crystal	space group	system	measured	method	result
trigonal AgZrSe2 (silver zirconium selenide)	P-3m1, no. 164	-	-	r2SCAN+rVV10	formation energy -1.00 eV per atom
orthorhombic KIF5(HF2)	Amm2, no. 38	-	-	r²SCAN	net magnetic moment 0.00 μB per atom
tetragonal Zr-Nb compound ZrNb3	P4/nmm, no. 129	-	-	r²SCAN	density 7.96 g/cm³; energy above competing phases 44 meV/atom; cohesive energy 6.20 eV/atom; states at Fermi level 1.49 per eV per atom
orthorhombic chromium thiobromide	Pmmn, no. 59	start: HSE06	-	DFT (HSE06)	band gap of the HSE06 run from which G0W0 starts 1.84 eV
FeF3	C2	-	-	r2SCAN+U	calculated least direct gap 3.97 eV
hexagonal MgMn3Te4 (magnesium manganese telluride)	P6_3/mmc, no. 194	-	-	r²SCAN	net magnetic moment 0.00 μB per atom
La2SeS2	Pnma	-	-	GGA-PBE	calculated least direct gap 0.83 eV
triclinic MnFeRe2O8 (manganese iron rhenium oxide)	P-1, no. 2	-	-	r2SCAN+U	volume 11.3 Å³ per atom
hexagonal Sc-Mg-Ni-Pb compound Sc3Mg2NiPb3	P6_3/mcm, no. 193	-	-	r²SCAN	net magnetic moment 0.00 μB per atom
tetragonal RbCrF3 perovskite	-	-	-	r2SCAN+U+rVV10	largest atomic moment 3.10 μB; magnetisation 0.00 T; lead of parallel spins over the best other order -3 meV per magnetic atom
hexagonal AsS3	P6, no. 168	-	-	vdW-DF-cx	volume 28.5 Å³ per atom
Rh3HgPbS2	R-3m	-	-	r²SCAN	net magnetic moment 0.00 μB per atom
ramsdellite MnO2	Pnma	-	MnO2 (P42/mnm): band gap = 0.26 eV (powder)	HSE	calculated least direct gap 3.07 eV
hexagonal Pu-Hg compound PuHg2	P6/mmm, no. 191	-	-	HSE	largest atomic moment 5.51 μB; magnetisation 0.00 T
tetragonal Nb-Bi compound NbBi	P4/nmm, no. 129	-	-	r²SCAN	density 9.98 g/cm³; cohesive energy 4.40 eV/atom; states at Fermi level 0.53 per eV per atom
tetragonal ReTcF8 (rhenium technetium fluoride)	P4/mmm, no. 123	-	-	r2SCAN+rVV10	density 6.06 g/cm³; cohesive energy 4.43 eV/atom
Au2ThF6	Ibam	-	-	r2SCAN+rVV10	net magnetic moment 0.00 μB per atom
HfWCo	Imma	no spin	-	r²SCAN	volume 15.7 Å³ per atom
orthorhombic MgNi2H5 (magnesium nickel hydride)	Cmmm, no. 65	-	-	the learned potential PET-OMATPES, at its own relaxed structure and not DFT's	volume in a learned potential, at its own relaxed structure 6.97 Å³ per atom; formation energy in a learned potential, at its own relaxed structures -0.146 eV per atom; energy above rivals in a learned potential, at its own relaxed structures 3 meV per atom
hexagonal Sc-Rh-Pd-Al compound Sc3RhPd2Al3	P-62m, no. 189	-	-	r²SCAN	volume 17.4 Å³ per atom
orthorhombic Fe2NBr3	Immm, no. 71	-	-	r2SCAN+U+rVV10	density 4.10 g/cm³
cubic Sr2TaMoO6 (strontium tantalum molybdenum oxide)	Fm-3m, no. 225	-	-	r²SCAN	volume 13.1 Å³ per atom
hexagonal LiYBr2 (lithium yttrium bromide)	P6_3/mmc, no. 194	-	-	r²SCAN	density 4.62 g/cm³; cohesive energy 3.53 eV/atom
double perovskite Sr2CoFeO6	Fm-3m, no. 225	-	SrFe0.5Co0.5O3 (alloy, Pm-3m): saturation moment per atom = 0.604 μB	r²SCAN	net magnetic moment 0.70 μB per atom